DFT results

[LDA] PtS in P42/mmc, -2% biaxial strain in the (001) plane: calculated min. direct gap = 0.349 eV [observed: unstrained PtS (P42/mmc): optical gap 0.8 eV (300 K, direct)]
[r2SCAN] GeO2 in Pccn, orthorhombic, +4.5% biaxial strain in the (001) plane: volume = 16.6 Å^3/atom [observed: unstrained GeO2 (P42/mnm): volume 9.21 Å³/atom (diffraction)]
[PBE] Ti2HfSrBa2O9 in Cmmm, orthorhombic, +2% biaxial strain in the (001) plane: E(ε) − E(0) = 9.956 meV/atom, average in-plane stress (σxx + σyy)/2 (tensile > 0) = 5.946 GPa
[rev-vdW-DF2] TiSnSe3Te in P2_1/m, monoclinic: D(E) averaged from about 0.4 eV below to about 0.4 eV above EF = 0.453 states/eV per atom
[HSE06@PBE] SnGeSe4, sheet: ionization energy = 6.26 eV
[EAM (force field)] MoTa2 in Fmmm, orthorhombic: bulk modulus = 216 GPa
[rigid-ion Morse (force field)] Zr2SrBaO6 in Pmm2, orthorhombic (remark: doubtful): Voigt–Reuss–Hill shear modulus = 101.7 GPa, Hill Young's modulus EH = 257.0 GPa, C11 = 387.0 GPa, C12 = 78.60 GPa, C13 = 77.21 GPa, C33 = 387.9 GPa
[PBE] Cd4SiS6 in Cc, monoclinic: enthalpy of formation = -0.69 eV atom⁻¹
[revPBE] WHfO4 in Pmn2_1, orthorhombic: D(E) averaged from about 0.4 eV below to about 0.4 eV above EF = 0.354 states/eV per atom
[PBE+D3(BJ)] AsF5 in I4/m, tetragonal, at 1 GPa: volume = 12.8 Å^3/atom [observed: AsF5 (P63/mmc) at ambient pressure: volume 15.42 Å³/atom (diffraction)]
[MACE-MPA-0 (machine-learned potential)] GaSr2SbO6 in P4/mbm, tetragonal: volume = 12.7 Å^3/atom
[r2SCAN] Re3B in Cmcm, orthorhombic: volume = 12.3 Å^3/atom [observed: volume 12.21 Å³/atom (diffraction)]
[MACE-MPA-0 (machine-learned potential)] Ga2LuAlO6 in R3: enthalpy of formation = -2.69 eV atom⁻¹
[r2SCAN] CaCl2 in P42/mnm, at 3 GPa: volumetric strain = -6.832 %
[r2SCAN] HfTi2V2N5 in R-3m, -1.6% uniaxial strain along [0001]: lattice constant a = 3.043 Å, lattice parameter c = 35.73 Å, crystallographic density Dx = 7.755 g/cm^3, avg. NN distance rNN = 2.107 Å, distance from hafnium to the closest atom in its first coordination shell = 2.170 Å, longest Hf–X distance (X = first-shell neighbor) = 2.170 Å
[LDA] WZ AlAs, +1.5% uniaxial strain along [1-100], other dimensions held: E(ε) − E(0) = 1.967 meV/atom, applied uniaxial stress (σ > 0 for tension) = 1.954 GPa
[PBE] Co8Zr6Be15 in Fm-3m, cubic: max. atomic spin moment ms = 0.000 μB
[r2SCAN] ZnTe: volume = 28.3 Å^3/atom [observed: volume 28.22 Å³/atom (diffraction)]
[HSE03] Cr2CuSe4 in Fd-3m, cubic: total magnetic moment per atom = 0.80 μB/atom [observed: saturation moment per atom 0.706 μB (normal spinel)]
[LDA] Ge5Si2C in P3m1, -3% uniaxial strain along [11-20] (remark: doubtful): D(E) averaged from about 0.2 eV below to about 0.2 eV above EF = 0.084 states/eV per atom
[GW (G₀W₀@PBE)] AlGaIn2O6 in P-6m2, hexagonal, -1.5% biaxial strain in the (0001) plane: calculated min. direct gap = 3.538 eV
[PBEsol] SnHgLi2 in F-43m, cubic: ρ0λ averaged over transport directions = 41.73 10⁻¹⁶ Ω m²
[MACE-MPA-0 (machine-learned potential)] Al4Ga3ScN8 in Cm, monoclinic: enthalpy of formation = -1.11 eV atom⁻¹
[HSE06] PtSe2, sheet, on the lattice of PtS2: ionization energy = 5.71 eV